Computed values

D019 yttrium trialuminide (P6$_3$/mmc, No. 194), silicon-on-aluminum substitution, 1 in 18 by r2SCAN → N(E) within ~0.4 eV of E$_F$ 0.260 states/eV per atom
La2Ni4Sb2CN (C2/m) by BEEF-vdW → N(E) within ~0.4 eV of E$_F$ 0.759 states/eV per atom, mixing energy relative to LaNi$_2$SbN and LaNi$_2$SbC in the Cmcm structure 3.721 meV/atom
hexagonal CuNi$_3$CaB (P6/mmm, No. 191), cobalt-on-copper substitution, 1 in 6 by HSE06 → N(E) within ~0.4 eV of E$_F$ 0.262 states/eV per atom, near-E$_F$ spin polarization -4.14 %, total spin magnetic moment of the cell 2.747 μB, largest atomic spin magnetic moment 2.484 μB
trigonal Pt$_3$TeS$_2$Se$_3$ (P3m1, No. 156), neutral selenium self-interstitial, 36-atom cell by optB88-vdW → N(E) within ~0.4 eV of E$_F$ 0.251 states/eV per atom
InGa4PN3Sb (Cm) by r2SCAN → N(E) within ~0.4 eV of E$_F$ 0.139 states/eV per atom
orthorhombic Ga$_2$Rh$_2$Y (Cmme, No. 67), aluminum-on-gallium substitution (4-fold site), 1 in 12 by HSE03 → N(E) within ~0.4 eV of E$_F$ 0.419 states/eV per atom
La2TiIr4Ge3 (P-4m2), neutral Ir interstitial, 30-atom cell by r2SCAN+D3(BJ) → N(E) within ~0.4 eV of E$_F$ 0.517 states/eV per atom
tetragonal SnPd$_7$P$_2$Te$_2$ (I4/mmm, No. 139), sulfur-on-phosphorus substitution, 25% S by r2SCAN → N(E) within ~0.4 eV of E$_F$ 0.412 states/eV per atom
Ti7As2S2 (Imm2), Cl substituting for S, 1 in 6 by HSE06 → N(E) within ~0.4 eV of E$_F$ 0.428 states/eV per atom
PdCu4Sb (F-43m), Co substituting for Cu, 1 in 16 by HSE06 (remark: doubtful: the cell isn't fully relaxed) → N(E) within ~0.4 eV of E$_F$ 0.329 states/eV per atom, near-E$_F$ spin polarization -0.45 %, total spin magnetic moment of the cell 2.239 μB, largest atomic spin magnetic moment 2.249 μB
trigonal Zr$_5$Te$_6$ (P-3m1, No. 164), chlorine-on-tellurium substitution (site 1 of 3), 1 in 18 by r2SCAN+SOC → N(E) within ~0.4 eV of E$_F$ 0.563 states/eV per atom
orthorhombic Ag$_3$Pd$_5$ (Cmmm, No. 65) by LDA → N(E) within ~0.4 eV of E$_F$ 0.844 states/eV per atom
cubic Fe$_3$Ge (Pm-3n, No. 223) by r2SCAN → N(E) within ~0.4 eV of E$_F$ 0.432 states/eV per atom, near-E$_F$ spin polarization -34.92 %, largest atomic spin magnetic moment 2.813 μB; vs measured: Fe3Ge (Pm-3m): ordered moment 2.2 μB (for Fe, by magnetisation measurements)
trigonal VMoSe$_2$Te$_2$ (P3m1, No. 156), tungsten-on-molybdenum substitution, 1 in 4 by v2-sregTM → N(E) within ~0.4 eV of E$_F$ 0.243 states/eV per atom, near-E$_F$ spin polarization -27.28 %, total spin magnetic moment of the cell 3.465 μB, largest atomic spin magnetic moment 0.891 μB
La4SbSe3 (Pmmm), S substituting for Se (site 2 of 2), 1 in 12 by r2SCAN+D3(BJ)-ATM → N(E) within ~0.4 eV of E$_F$ 0.565 states/eV per atom
monoclinic Al$_2$CuTi$_3$ (P2/m, No. 10), nickel-on-copper substitution, 1 in 4 by PBEsol → N(E) within ~0.4 eV of E$_F$ 0.986 states/eV per atom
tetragonal Pt$_9$TiHf$_2$ (P4/mmm, No. 123), neutral nitrogen in an interstitial position, 24-atom cell by r2SCAN+rVV10 → N(E) within ~0.4 eV of E$_F$ 0.360 states/eV per atom
tetragonal BiSn$_3$Mg$_4$Ba$_2$ (P-4m2, No. 115), neutral missing magnesium atom (site 2 of 3), 30-atom cell by r2SCAN+SOC (remark: doubtful) → N(E) within ~0.4 eV of E$_F$ 0.307 states/eV per atom
hexagonal ZnCo$_3$ (P-6m2, No. 187), nickel-on-cobalt substitution (next to 12 Co), 16.7% Ni by r2SCAN → N(E) within ~0.4 eV of E$_F$ 0.739 states/eV per atom, near-E$_F$ spin polarization -61.64 %, total spin magnetic moment of the cell 9.466 μB, largest atomic spin magnetic moment 1.938 μB
TaSi2 (P3112), Co substituting for Ta, 1 in 9 by r2SCAN → N(E) within ~0.4 eV of E$_F$ 0.302 states/eV per atom
rhombohedral Al$_2$Mo$_5$Ti (R-3m, No. 166) by optB86b-vdW → N(E) within ~0.4 eV of E$_F$ 1.135 states/eV per atom
Sc2Ir3Sn2 (R3m) by SOGGA → N(E) within ~0.4 eV of E$_F$ 0.416 states/eV per atom
Hf3Ge2 (P4/mbm), Mg substituting for Hf (4-fold site), 1 in 18 by r2SCAN → N(E) within ~0.4 eV of E$_F$ 0.502 states/eV per atom
triclinic Pd$_8$Si$_2$P (P-1, No. 2), neutral missing silicon atom, 33-atom cell by r2SCAN → N(E) within ~0.4 eV of E$_F$ 0.367 states/eV per atom